First-principles data

## ZnZrN₂ (zinc zirconium nitride) (P6₃mc)
HSE results
theoretical smallest direct gap: 3.71 eV

## MgTiN₂ (magnesium titanium nitride) (R-3m)
HSE results
theoretical smallest direct gap: 2.59 eV
density ρ: 4.30 g cm⁻³

## NaSnPS (I212121)
HSE results
theoretical smallest direct gap: 2.13 eV

## Eu3AuO6 (P-1)
r²SCAN results
theoretical smallest direct gap: 0.16 eV

## MgF₂ (magnesium fluoride) (Fd-3m)
r²SCAN results
theoretical smallest direct gap: 7.48 eV
expt.: MgF2 (P42/mnm): band gap 12.4 eV (reflectance)

## PdCrO4 (Cmmm)
r²SCAN results
theoretical smallest direct gap: 0.37 eV

## CsBiCl6 (Fm-3m)
HSE results
theoretical smallest direct gap: 2.09 eV

## Ba₂EuBiO₆ (barium europium bismuth oxide) (R-3)
HSE results
theoretical smallest direct gap: 3.33 eV
density ρ: 7.54 g cm⁻³